{"formula": "PbCdF4", "sg": "P4/mmm", "case": "at 5 GPa", "xc": "mBEEF", "electron effective mass m* [m₀]": 0.50}
{"formula": "CsVSb", "sg": "P4/nmm", "xc": "r²SCAN+rVV10", "D(E) averaged from about 0.2 eV below to about 0.2 eV above E_F [states/eV per atom]": 0.755, "maximum local spin moment [μ_B]": 1.688}
{"formula": "Ca5N2SeS", "sg": "Cm", "xc": "GLLB-SC", "hole effective mass m_h* harmonically averaged over directions [m₀]": 0.864}
{"formula": "Cd5HgS5Te", "sg": "P3m1", "case": "at 2 GPa", "xc": "r²SCAN", "volume change [%]": -3.305}
{"formula": "BeZn3Se4", "sg": "I-42m", "xc": "GGA-PBEsol", "mean atomic volume [Å³ per atom]": 20.9}
{"formula": "ZrCuF6", "sg": "Fm-3m", "case": "on the lattice of ZrAuF6", "xc": "LDA", "calculated band-gap energy [eV]": 0.00}
{"formula": "RbAgHgSe2", "sg": "I-4m2", "xc": "mBEEF", "ΔH_f [eV atom⁻¹]": -0.55}
{"formula": "AlBSb2", "sg": "R3m", "xc": "r²SCAN", "lattice constant a [Å]": 4.033, "cell length c [Å]": 40.42, "ρ [g/cm3]": 4.923, "mean nearest-neighbour distance [Å]": 2.412, "shortest bond length from Sb to its first coordination sphere [Å]": 2.278, "maximum first-shell bond length around antimony [Å]": 2.677}
{"formula": "ZrAgZn", "sg": "P-62m", "xc": "r²SCAN", "mean atomic volume [Å³ per atom]": 18.3}
{"formula": "TaWMo2C4", "sg": "P3m1", "case": "+1% biaxial strain in the (0001) plane", "xc": "r²SCAN", "(0001) out-of-plane strain [%]": -0.354}
{"formula": "CuCo2Sn2", "sg": "Pmma", "case": "+1.6% biaxial strain in the (100) plane", "xc": "r²SCAN", "calculated band-gap energy [eV]": 0.00}
{"formula": "B7N4P3", "sg": "I-4m2", "case": "+1% uniaxial strain along [100]", "xc": "HSE06", "mean atomic volume [Å³ per atom]": 8.1}
{"formula": "ZrVCu2Pb4", "sg": "P4mm", "xc": "PET-OMat-S (machine-learned potential)", "elastic modulus C11 [GPa]": 101.1, "elastic modulus C12 [GPa]": 49.42, "elastic modulus C13 [GPa]": 46.25, "elastic modulus C33 [GPa]": 101.3, "elastic modulus C44 [GPa]": 0.08}
{"formula": "PbSnZnSe3", "sg": "I4mm", "case": "at 4 GPa", "xc": "PET-MAD-S 1.6 (machine-learned potential)", "mean atomic volume [Å³ per atom]": 24.1}
{"formula": "FeMnS3", "sg": "P2_1/m", "xc": "GGA-PBEsol", "ρ [g/cm3]": 4.849, "mean nearest-neighbour distance [Å]": 2.232, "lattice constant a [Å]": 5.688, "unit-cell parameter b [Å]": 3.233, "cell length c [Å]": 7.870, "β angle of the conventional unit cell [degrees]": 101.7}
{"formula": "ordered Ca0.5Sr0.5TiO3", "sg": "I-42m", "case": "at 4 GPa", "xc": "GW (G₀W₀@PBEsol)", "calculated direct band gap [eV]": 3.981}
{"formula": "Pb4SnS3Se2", "sg": "I4/mmm", "case": "-1% uniaxial strain along [110]", "xc": "AM05", "calculated direct band gap [eV]": 0.149}
{"formula": "ordered Al0.5Ga0.5P0.25As0.75", "sg": "F-43m", "xc": "r²SCAN", "ρ [g/cm3]": 4.204, "mean nearest-neighbour distance [Å]": 2.411, "lattice constant a [Å]": 11.24, "⟨d_NN⟩ (Al site, 4-fold coordination) [Å]": 2.430}
{"formula": "Ca3Ag2Sn2As4", "sg": "P-3m1", "case": "+1% biaxial strain in the (0001) plane, other dimensions held", "xc": "rev-vdW-DF2", "calculated band-gap energy [eV]": 0.00}
{"formula": "Mn2FeCo", "sg": "Amm2", "case": "+1% biaxial strain in the (001) plane, other dimensions held", "xc": "BEEF-vdW", "calculated band-gap energy [eV]": 0.00}
{"formula": "Ti4CrMoPt2", "sg": "P4/mmm", "xc": "GGA-PBEsol", "mean atomic volume [Å³ per atom]": 14.8}
{"formula": "La2Cd2Ge", "sg": "Cmcm", "case": "+0.75% uniaxial strain along [100]", "xc": "r²SCAN", "maximum first-shell bond length around cadmium [Å]": 2.774}
{"formula": "cadmium dolomite (Mg0.5Cd0.5CO3)", "case": "-3% uniaxial strain along [11-20]", "xc": "r²SCAN", "energy difference ΔE with respect to the unstrained lattice [meV/atom]": 5.242, "σ_uniaxial (tensile > 0) [GPa]": -5.225}
{"formula": "CaNi3Si2", "sg": "P6/mmm", "xc": "GGA-PBEsol", "bulk modulus K [GPa]": 142}
{"formula": "Fe7Co5PtNi", "sg": "P4mm", "xc": "PET-OMat-S (machine-learned potential)", "bulk modulus K [GPa]": 175}
{"formula": "Y2LaScS6", "sg": "C2/m", "xc": "HSE06", "calculated band-gap energy [eV]": 1.56}
{"formula": "MgFe2Pd9", "sg": "I4/mmm", "case": "I4/mmm order with 56% unlike pairs", "xc": "r²SCAN", "mean atomic volume [Å³ per atom]": 14.6}
{"formula": "MgLa2MoO6", "sg": "R-3", "xc": "PBEsol+DMFT", "maximum dynamically screened moment of a d shell in the paramagnetic state [μ_B]": 1.722, "highest instantaneous on-site magnetic moment of the d electrons [μ_B]": 2.101}
{"formula": "CeAsSb", "sg": "P4/nmm", "xc": "TM", "ΔH_f [eV atom⁻¹]": -1.02}
{"formula": "BaRhF6", "sg": "R-3m", "xc": "SOGGA", "D(E) averaged from about 0.2 eV below to about 0.2 eV above E_F [states/eV per atom]": 0.881, "spin polarization near the Fermi level [%]": -97.34, "maximum local spin moment [μ_B]": 0.663}
{"formula": "tiemannite (HgSe)", "xc": "PET-MAD-S 1.6 (machine-learned potential)", "mean atomic volume [Å³ per atom]": 29.8, "experiment": "volume 28.07 Å³/atom (diffraction)"}
{"formula": "CsNa2Cl3", "sg": "P-3m1", "xc": "PET-OMAD-S (machine-learned potential)", "mean atomic volume [Å³ per atom]": 27.3}